Calculated properties

According to PET-OMAD-S (machine-learned potential), rhombohedral intermetallic Ir3SnPb2 (#155) has a speed of sound (shear waves, polycrystal) of 1.662 km/s and an elastic-constant Debye temperature T_D of 204.8 K.
At the HSE06 level, hexagonal LiO (lithium oxide) (#187) shows a theoretical direct band gap of 4.723 eV. In the lab, LiO (P63/mmc) shows an optical gap of 3.0 eV (powder, 295 K, UV/Vis diffuse reflectance).
At the LDA level, MgCd2ZnTe4 (R3m) shows a formation energy of -0.47 eV per atom.
At the PBEsol level, tetragonal Al4SnAs2Se (#121) shows a compression modulus of 60 GPa.
According to HSE06+BSE, trigonal LaLuCN2O2 (#156) (remark: doubtful) has a binding energy E_b of the lowest-energy direct exciton of 0.753 eV and a refractive index at λ = 589 nm from the Bethe–Salpeter equation of 2.090.
According to HSE06, monoclinic Y2Se3 (yttrium selenide) (#12) (under biaxial strain of -3% in the (001) plane) has a lowest optical-branch frequency at the BZ center (negative for an imaginary mode) of 78.07 cm^-1.
According to revPBE0, SiSn (Pnnm) has a theoretical direct band gap of 1.540 eV.
At the LDA level, monoclinic intermetallic MoNi (#11) shows a volume of 12.5 A^3/atom.
According to LDA, orthorhombic In3AlAs3Sb (#25) has a volume of 27.7 A^3/atom.
At the PBEsol level, tetragonal intermetallic WMoPt2 (#139) shows a room-temperature resistivity of 25.6 μΩ·cm.
According to PBEsol, tetragonal intermetallic Ta3VW4 (#123) has a room-temperature resistivity of 6.8 μΩ·cm.
According to PET-MAD-S 1.6 (machine-learned potential), tetragonal CsRbCa2P2 (cesium rubidium calcium phosphide) (#99) (remark: without LO-TO splitting) has a highest-frequency Γ mode without LO–TO splitting of 247 cm^-1.
According to LDA, Sn3PbO8 (Pm) has a m_e* of 0.15 m0.
According to PBEsol, rhombohedral HgGeSb2 (#166) (remark: without LO-TO splitting) has a highest-frequency Γ mode without LO–TO splitting of 139 cm^-1.
At the HSE06 level, Y6Ge3Se2S (C2/m) shows a theoretical energy gap of 0.00 eV.
At the r²SCAN level, hexagonal La2PdCuGe2 (lanthanum palladium copper germanide) (#187) (+0.8% [1-100] uniaxial strain) shows an a-axis lattice constant of 4.335 Å, a c-axis lattice parameter of 8.435 Å, a D_calc of 7.215 g cm⁻³, a nearest-neighbor distance averaged over all atoms of 2.746 Å, a shortest La nearest-neighbour distance of 3.253 Å and a longest La–neighbour distance in the first coordination sphere of 3.286 Å.
At the WC level, tetragonal WO3 (tungsten oxide) (#113) (+1.5% (001) biaxial strain, out-of-plane dimension fixed) shows a theoretical energy gap of 1.20 eV. Experimentally, unstrained WO3 (P21/c) has a band gap of 2.6 eV (bulk).
At the PBEsol level, hexagonal YCdSi (yttrium cadmium silicide) (#189) shows a phonon-limited in-plane resistivity ρ_ab at 300 K of 90.55 μΩ·cm, a phonon-limited resistivity along the c axis at 300 K of 75.70 μΩ·cm, an electron-phonon mass enhancement parameter λ of 0.676 and an electron mean free path at 300 K of 2.473 nm.
According to PBEsol, cubic intermetallic CaAl3 (#225) has a formation energy of 0.00 eV per atom.
According to r²SCAN, monoclinic Mg4ZnCdO6 (magnesium zinc cadmium oxide) (#12) has a m_e* of 0.33 m0.
According to HSE06, orthorhombic intermetallic RhPt2Zn (#65) (under biaxial strain of -1.5% in the (001) plane) (remark: without LO-TO splitting) has a highest-frequency Γ mode without LO–TO splitting of 243 cm^-1.
At the PET-MAD-S 1.6 (machine-learned potential) level, Ag2LuGaSe2Te2 (C2) shows a lowest optical-branch frequency at the BZ center (negative for an imaginary mode) of 21.01 cm^-1.
At the PET-MAD-S 1.6+D3(BJ) (machine-learned potential) level, tetragonal Li2MgCdSb2 (lithium magnesium cadmium antimonide) (#115) shows a formation energy of -0.59 eV per atom.
According to r²SCAN, monoclinic La2HfZrN2O4 (#5) (remark: without LO-TO splitting) has a highest-frequency Γ mode without LO–TO splitting of 827 cm^-1.
According to r2SCAN+D3(BJ), Sn2Ge4SiC (Fmm2) (+2.4% uniaxial strain along [001]) has an average DOS within approximately ±0.2 eV of the Fermi level of 0.035 states/eV per atom.
At the rSCAN level, hexagonal WP (tungsten phosphide) (#194) (starting from the wurtzite structure) (remark: doubtful: it includes the strain energy of another functional's geometry) shows an energy per atom referenced to the Pnma structure of 650.6 meV/atom.
At the r²SCAN level, trigonal ZnTe (zinc telluride) (#156) shows a volume of 28.6 A^3/atom. Measurements on ZnTe (F-43m) find a volume of 28.08 Å³/atom (diffraction).
According to LDA, orthorhombic Al2PSb (#26) (+1.2% [001] uniaxial strain) has a volume of 24.3 A^3/atom.
According to PET-MAD-S 1.6 (machine-learned potential), Si5C2Ge2Sn (R3m) (remark: without LO-TO splitting) has a highest-frequency Γ mode without LO–TO splitting of 755 cm^-1.
According to r2SCAN+D3(BJ), monoclinic GeP (#12) has an average DOS within approximately ±0.4 eV of the Fermi level of 0.045 states/eV per atom and a highest zone-center phonon frequency of the computed cell of 380.2 cm^-1.
According to r2SCAN+rVV10, trigonal NiSbTe (#156) has a volume of 22.3 A^3/atom.
According to r²SCAN, Zr3NbPd4Ga4 (Cm) has a volume of 16.6 A^3/atom.